Q: What does MACE-MPA-0 (machine-learned potential) give for Z-phase CrTaN (space group P4/nmm) (+0.5% (100) biaxial strain) (remark: without LO-TO splitting)?
A: The ω$_{max}$(Γ) is 406 cm-1.

Task: estimate the GGA-PBEsol result for rhombohedral ordered Na$_{0.5}$Li$_{0.5}$SnBr$_{3}$ (space group R3).
Answer: elastic constant C$_{13}$ 14.11 GPa, elastic constant C$_{33}$ 23.97 GPa, elastic constant C$_{44}$ 7.42 GPa, Poisson's ratio (Voigt–Reuss–Hill average) 0.370, longitudinal wave velocity of the polycrystalline aggregate 2.448 km/s and transverse wave speed c$_{T}$ in a polycrystalline solid 1.112 km/s

Q: What does WC give for cubic Sc$_{3}$FeN (space group Pm-3m)?
A: The DOS near E$_{F}$ (about ±0.2 eV) is 1.153 states/eV per atom, the electron spin polarization in an energy window around E$_{F}$ is -31.13 % and the max. atomic spin moment m$_{s}$ is 2.389 μB.

Task: estimate the HSE result for tetragonal ordered Sc$_{0.75}$In$_{0.25}$N (space group P4/mmm) (uniaxial strain ε = +1.5% along [001]).
Answer: computed smallest direct gap 1.401 eV

Q: What does r²SCAN give for tetragonal CdSiN$_{2}$ (space group I-4m2)?
A: The volume per atom is 19.2 Å³/atom.

Q: What does mBEEF give for monoclinic ordered YScSe$_{1.5}$S$_{0.5}$ (space group Pm) (-3% (001) biaxial strain)?
A: The volume per atom is 21.0 Å³/atom.

Q: What does HSE give for orthorhombic ordered Hg$_{0.25}$Cd$_{0.75}$S$_{0.5}$Se$_{0.5}$ (space group Pmm2)?
A: The formation enthalpy is -0.65 eV per atom.

Q: What does evGW@r²SCAN give for wolframite-type TaGaO$_{4}$ (space group P2/c) ((001) in-plane biaxial strain of +2.4%, no out-of-plane cell relaxation)?
A: The computed smallest direct gap is 6.025 eV.

Task: estimate the HSE result for trigonal Ga$_{2}$Cu$_{2}$ScY (space group P-3m1) (under 9 GPa pressure).
Answer: computed band-gap energy 0.00 eV

Q: What does PBEsol+D3(BJ) give for trigonal Bi$_{2}$Ca$_{2}$Ba (space group P-3m1)?
A: The CBM effective mass is 0.47 m_0.

Q: What does HSE give for rhombohedral BaCO$_{3}$ (space group R3m)?
A: The computed smallest direct gap is 6.468 eV.

Task: estimate the GGA-PBEsol result for tetragonal InB$_{2}$As$_{3}$ (space group I-4m2).
Answer: DOS near E$_{F}$ (about ±0.2 eV) 0.048 states/eV per atom

Task: estimate the MS1 result for rhombohedral ordered InSe$_{0.75}$S$_{0.25}$ (space group R3m) (+1% (0001) biaxial strain).
Answer: computed smallest direct gap 0.686 eV

In the lab, unstrained BiIn (P4/nmm) shows a volume of 29.88 Å³/atom (diffraction).
Task: estimate the rev-vdW-DF2 result for tetragonal BiIn (space group P4/nmm) (+0.8% (001) biaxial strain).
Answer: volume per atom 31.7 Å³/atom

Q: What does PET-OMAD-S (machine-learned potential) give for tetragonal V$_{2}$TiCN$_{2}$ (space group I4mm)?
A: The Voigt–Reuss–Hill shear modulus is 167.7 GPa, the Hill-averaged Young's modulus is 417.5 GPa, the elastic constant C$_{11}$ is 529.0 GPa, the elastic constant C$_{12}$ is 224.7 GPa, the elastic constant C$_{13}$ is 121.9 GPa and the elastic constant C$_{33}$ is 475.3 GPa.

Q: What does HSE give for cubic SnInAu (space group F-43m)?
A: The DOS near E$_{F}$ (about ±0.2 eV) is 0.271 states/eV per atom and the average band velocity magnitude at E$_{F}$ is 13.16 10⁵ m/s.

Task: estimate the PET-MAD-S 1.6+D3(BJ) (machine-learned potential) result for orthorhombic Al$_{2}$BaS$_{4}$ (space group Cccm).
Answer: bulk elastic modulus 38 GPa

Task: estimate the GGA-PBEsol result for tetragonal AuRu$_{2}$Hf$_{3}$ (space group P4/mmm).
Answer: bulk elastic modulus 189 GPa

Q: What does HSE give for tetragonal Zn$_{4}$VTi (space group P4/mmm)?
A: The volume per atom is 14.4 Å³/atom.

Q: What does PET-OMat-S (machine-learned potential) give for Li2InAlSe4 (space group I-4)?
A: The bulk elastic modulus is 34 GPa.

Q: What does LDA give for trigonal AlGeTe$_{3}$ (space group P-31m)?
A: The volume per atom is 28.7 Å³/atom.

Q: What does PBEsol+D3(BJ) give for trigonal Bi$_{2}$BaO$_{6}$ (space group P-31m) (remark: without LO-TO splitting)?
A: The ω$_{max}$(Γ) is 544 cm-1.

Q: What does LDA give for hexagonal Ni$_{2}$GeSb (space group P-6m2)?
A: The average band velocity magnitude at E$_{F}$ is 6.301 10⁵ m/s.

Q: What does GAM give for tetragonal NaRbSe (space group P4/nmm)?
A: The volume per atom is 33.0 Å³/atom.